How well do first-principles methods describe EuAuSb (P63/mmc)?

### Net moment
| source | value | notes |
|---|---|---|
| r2SCANh | 2.33 μB/atom | calculated |
| LAK | 2.33 μB/atom | calculated |
| r2SCAN+rVV10 | 2.33 μB/atom | calculated |
| revPBE | 2.33 μB/atom | calculated |
| r2SCAN+D4 | 2.33 μB/atom | calculated |
| AM05 | 2.33 μB/atom | calculated |
| PBEsol | 2.33 μB/atom | calculated |
| r2SCAN+D3 | 2.33 μB/atom | calculated |
| r2SCAN | 2.33 μB/atom | calculated |
| PBE0 | 2.327 μB/atom | calculated |
| LDA | 2.33 μB/atom | calculated |
| HSE06+D3 | 2.333 μB/atom | calculated |
| HSE06 | 2.33 μB/atom | calculated |
| PBE | 2.33 μB/atom | calculated |
| measured | 2.273 μB | saturation moment per atom, single crystal, in a saturating field, in the basal plane, Isothermal magnetization at 2 K |
| measured | 2.28 μB | saturation moment per atom, single crystal, in a saturating field, along c, Isothermal magnetization at 2 K |

### Lattice constant c
| source | value | notes |
|---|---|---|
| LDA | 7.908 Å | calculated |
| r2SCAN | 8.45 Å | calculated |
| HSE06+D3 | 8.132 Å | calculated |
| r2SCAN+D3 | 8.292 Å | calculated |
| RPBE | 8.605 Å | calculated |
| revPBE+D3 | 7.795 Å | calculated |
| HSE06 | 8.623 Å | calculated |
| PBE | 8.361 Å | calculated |
| HSEsol | 8.447 Å | calculated |
| PBEsol | 8.066 Å | calculated |
| LAK | 8.632 Å | calculated |
| r2SCAN0 | 8.632 Å | calculated |
| revPBE | 8.541 Å | calculated |
| PBE0 | 8.619 Å | calculated |
| measured | 8.486 Å | - |
| measured | 8.488 Å | X-ray diffraction |

### Lattice constant a
| source | value | notes |
|---|---|---|
| LAK | 4.783 Å | calculated |
| PBEsol | 4.666 Å | calculated |
| r2SCAN0 | 4.686 Å | calculated |
| PBE | 4.741 Å | calculated |
| RPBE | 4.786 Å | calculated |
| r2SCAN | 4.698 Å | calculated |
| LDA | 4.624 Å | calculated |
| r2SCAN+rVV10 | 4.681 Å | calculated |
| revPBE | 4.773 Å | calculated |
| PBE0 | 4.706 Å | calculated |
| HSE06 | 4.707 Å | calculated |
| AM05 | 4.665 Å | calculated |
| revPBE+D3 | 4.698 Å | calculated |
| BLYP | 4.834 Å | calculated |
| measured | 4.669 Å | Ni2In type, powder, X-ray diffraction |
| measured | 4.671 Å | X-ray diffraction |

### Band gap
| source | value | notes |
|---|---|---|
| PBE | 0.00 eV | calculated |
| r2SCAN | 0.00 eV | calculated |
| HSE06 | 0.00 eV | calculated |
| r2SCAN+rVV10 | 0.00 eV | calculated |
| measured | 0 eV | metallic, no gap |

### Volume
| source | value | notes |
|---|---|---|
| r2SCANh | 27.17 Å³/atom | calculated |
| revPBE+D3 | 24.83 Å³/atom | calculated |
| HSEsol | 26.43 Å³/atom | calculated |
| r2SCAN+rVV10 | 26.23 Å³/atom | calculated |
| LAK | 28.5 Å³/atom | calculated |
| PBE | 27.12 Å³/atom | calculated |
| LDA | 24.41 Å³/atom | calculated |
| PBE0 | 27.54 Å³/atom | calculated |
| PBEsol | 25.35 Å³/atom | calculated |
| HSE06 | 27.57 Å³/atom | calculated |
| r2SCAN+D4 | 26.49 Å³/atom | calculated |
| AM05 | 25.36 Å³/atom | calculated |
| r2SCAN+D3 | 26.2 Å³/atom | calculated |
| r2SCAN | 26.92 Å³/atom | calculated |
| measured | 26.70 Å³/atom | diffraction |